We ran LDA on CrHfF6 (I4/mmm) (at 3 GPa) and found that its V/N is 15.8 Å³/atom.

We ran r²SCAN on monoclinic P2AsSe2 (C2/m, #12) (remark: doubtful: the gap is so narrow that the bands may be crossed or inverted) and found that its calculated Eg is 0.14 eV.

When tetragonal Hg8S3Se4Te (P4/mmm, #123) is calculated with PBEsol (remark: doubtful), the near-Fermi-level density of states (DOS, window half-width ≈ 0.4 eV) is 0.399 states/eV per atom.

We ran TASK on tetragonal Ca2Sr2Sb2Se (I4/mmm, #139) and found that its hole effective mass (harmonic mean over directions) is 0.485 m_0.

When Sc2CoAlGe (C2/m) is calculated with r2SCAN+rVV10 (remark: doubtful: it includes the strain energy of another functional's geometry), the enthalpy of formation is -0.65 eV/atom.

When Au3Ga (Immm) is calculated with r²SCAN, the near-Fermi-level density of states (DOS, window half-width ≈ 0.2 eV) is 0.223 states/eV per atom and the mean Fermi velocity ⟨vF⟩ is 9.210 10⁵ m/s.

When LiNbIrGa (F-43m) is calculated with PET-OMAD-S (machine-learned potential), the enthalpy of formation is -0.53 eV/atom.

We ran r²SCAN on hexagonal NbMo3Se8 (P-6m2, #187) and found that its near-Fermi-level density of states (DOS, window half-width ≈ 0.4 eV) is 0.222 states/eV per atom.

When Ta3Sn (Pm-3n) is calculated with r²SCAN, the V/N is 18.5 Å³/atom. When it is measured, the volume is 18.36 Å³/atom (diffraction).

When monoclinic NiMnZr8 (C2/m, #12) (ε_[010] = -1.5%, uniaxial) is calculated with PBEsol, the near-Fermi-level density of states (DOS, window half-width ≈ 0.2 eV) is 1.198 states/eV per atom, the E_strain is 1.836 meV/atom and the uniaxial stress (tension positive) is -2.062 GPa.

We ran PBEsol on Ca3MgMo4O16 (C2) (remark: doubtful) and found that its electron band mass is 8.10 m_0.

We ran MVS on cubic Cd7Pt3 (Im-3m, #229) and found that its near-Fermi-level density of states (DOS, window half-width ≈ 0.4 eV) is 0.359 states/eV per atom.